DFT results

cubic MgO2, Mg-site Be, 1-in-16 replacement by OFR2 → calculated widest gap near the Fermi level 3.958 eV, calculated gap between filled and empty levels 3.958 eV; vs measured: MgO2 (Pa-3): optical gap 4.41 eV (nanostructure, UV-Vis absorption)
Co2B (I4/mmm, tetragonal) by HSE06 → calculated band gap 0.00 eV; vs measured: Co2B (I4/mcm): band gap 0 eV (a metal, no gap)
Ag7Cu (Cmmm, orthorhombic) by PET-OMat-S (machine-learned potential) → volume 17.1 Å³ per atom
Si5C (P2/m, monoclinic), C-site O, 1-in-4 replacement by GFN1-xTB (tight binding) → density of states within about 0.4 eV of the Fermi level 0.225 states/eV per atom
Ga4Al2P5As (P3m1, trigonal), neutral Ga monovacancy (site 2 of 4), simulation box of 36 atoms by LDA (remark: doubtful: the moment doesn't fit the electron count, so bands are partly filled on this k-mesh) → calculated widest gap near the Fermi level 0.742 eV, calculated gap between filled and empty levels 0.000 eV
RuIr3 (C2/m, monoclinic), neutral Ru monovacancy, simulation box of 32 atoms by HSE06 → density of states within about 0.4 eV of the Fermi level 0.706 states/eV per atom
Mg2MnO3 (Immm, orthorhombic) by DD-r2SCANH → calculated widest gap near the Fermi level 4.899 eV, calculated gap between filled and empty levels 4.899 eV, largest spin moment on one atom 4.402 μB
TaVPd6 (P4/mmm, tetragonal), Ta-site Zr, 1-in-4 replacement by PET-OMat-S (machine-learned potential) → substitution energy -1.48 eV
ordered Hf0.5Zr0.5Au (P4mm, tetragonal), neutral Au monovacancy (next to 8 Au, 2 Hf and 4 Zr), simulation box of 32 atoms by vdW-DF3-opt2 → density of states within about 0.4 eV of the Fermi level 0.550 states/eV per atom
Cr2Al3 (P4_132, cubic), (001) surface plane, t_film = 6.5 Å by r2SCAN (remark: doubtful) → magnetic moment 0.03 μB per atom
CaMg2Al2N4 (Cm, monoclinic), neutral Mg monovacancy (3-fold site), 27-atom supercell, elemental reference states by TPSS (remark: doubtful: it includes the strain energy of another functional's geometry) → formation energy 5.04 eV
Sc2I3 (C2/m, monoclinic), Sc-site Ti (4-fold site), Ti doping level: 25% by r2SCAN+D3(BJ) → net spin moment of the cell 1 μB, largest spin moment on one atom 0.957 μB